First-principles data

Q: What does DFT-LDA give for ZrMoNb2N4 [P-6m2]?
A: The DOS within ~0.2 eV of EF is 0.380 states/eV per atom.

Task: estimate the GGA-PBEsol result for Zr₂Mo₂CN [I4̄m2, No. 119] (on the lattice of Ti2Mo2CN).
Answer: DOS within ~0.2 eV of EF 0.624 states/eV per atom, intraband plasma frequency ωp (isotropic average) 3.697 eV, intraband plasma frequency ωp (E ∥ ab) 3.955 eV, c-axis Drude plasma frequency 3.118 eV, ρ0λ averaged over transport directions 12.49 10⁻¹⁶ Ω m² and resistivity–mean free path product in the basal plane 11.65 10⁻¹⁶ Ω m²

Q: What does GGA-PBEsol give for AuPd₂In [P3̄m1, No. 164] (on the lattice of AuAg2In)?
A: The DOS within ~0.2 eV of EF is 0.519 states/eV per atom, the average Fermi velocity is 5.704 10⁵ m/s, the Voigt–Reuss–Hill shear modulus is 23.31 GPa, the polycrystalline Young's modulus (Hill) is 64.03 GPa, the single-crystal elastic constant C11 is 111.1 GPa and the single-crystal elastic constant C12 is 73.43 GPa.

Q: What does r²SCAN give for hcp Y [P6₃/mmc, No. 194] (-1.5% biaxial strain in the (11-20) plane)?
A: The DOS within ~0.2 eV of EF is 1.802 states/eV per atom, the average Fermi velocity is 2.908 10⁵ m/s, the total energy per atom referenced to zero strain is 3.949 meV per atom and the average of the two in-plane principal stresses (tension taken as positive) is -1.265 GPa.

Task: estimate the GGA-PBEsol result for face-centered cubic Pt (+3% biaxial strain in the (001) plane, other dimensions held).
Answer: DOS within ~0.2 eV of EF 1.933 states/eV per atom, average Fermi velocity 3.941 10⁵ m/s, intraband plasma frequency ωp (isotropic average) 8.338 eV, intraband plasma frequency ωp (E ∥ ab) 8.327 eV, c-axis Drude plasma frequency 8.361 eV and ρ0λ averaged over transport directions 3.649 10⁻¹⁶ Ω m²
When unstrained Pt (Fm-3m) is measured, the plasma energy is 5.15 eV (Drude fit by eye to infrared optical constants). When unstrained Pt (fcc, Fm-3m) is measured, the plasma energy is 5.15 eV (optical).

Task: estimate the GGA-PBEsol result for OsO₂ [P4₂/mnm, No. 136] (+3% biaxial strain in the (001) plane, other dimensions held).
Answer: DOS within ~0.2 eV of EF 0.582 states/eV per atom, intraband plasma frequency ωp (isotropic average) 3.312 eV, intraband plasma frequency ωp (E ∥ ab) 3.275 eV, c-axis Drude plasma frequency 3.385 eV, ρ0λ averaged over transport directions 13.70 10⁻¹⁶ Ω m² and resistivity–mean free path product in the basal plane 14.27 10⁻¹⁶ Ω m²

Task: estimate the r²SCAN result for hcp La [P6₃/mmc, No. 194] (remark: doubtful).
Answer: DOS within ~0.2 eV of EF 1.784 states/eV per atom and average Fermi velocity 3.058 10⁵ m/s

Q: What does GGA-PBEsol give for CsHgBr₃ [Pm3̄m, No. 221] (remark: doubtful)?
A: The DOS within ~0.2 eV of EF is 0.155 states/eV per atom.